Simulation summary

## zinc-blende boron nitride, -2.4% uniaxial strain along [001]
HSE06 results
computed min. direct gap: 10.34 eV
experiment: BN (hexagonal (layered), P63/mmc): smallest direct gap 6.42 eV (film, 300 K, photocurrent excitation spectroscopy)

## Li₇TaO₆ (R3), -2.4% uniaxial strain along [0001]
HSE06 results
computed min. direct gap: 6.342 eV

## Tl₂ZnF₄ (I4/mmm)
HSEsol results
computed min. direct gap: 4.663 eV
elastic tensor component C11: 80.49 GPa
elastic tensor component C12: 32.72 GPa
elastic tensor component C13: 28.03 GPa
elastic tensor component C33: 51.98 GPa
elastic tensor component C44: -2.18 GPa

## SrIn2O4 (Pnma), -1.6% biaxial strain in the (001) plane
HSE06 results
computed min. direct gap: 3.660 eV
experiment: unstrained SrIn2O4 (orthorhombic, Pnma): band gap 3.8 eV (powder, UV-vis diffuse reflectance)

## Hg₂SeTe (P3m1)
r2SCAN50 results
computed min. direct gap: 1.587 eV

## Rb₄AuHCl₂ (P2/m)
HSE06 results
computed min. direct gap: 3.454 eV

## ZrRu2Si (Fm-3m), -1% uniaxial strain along [001]
LC-ωPBE results
computed min. direct gap: 5.012 eV

## InAlTe₃ (P2₁/m)
HSE06 results
computed min. direct gap: 1.323 eV
harmonic average of the effective mass of holes over crystal directions: 0.565 m₀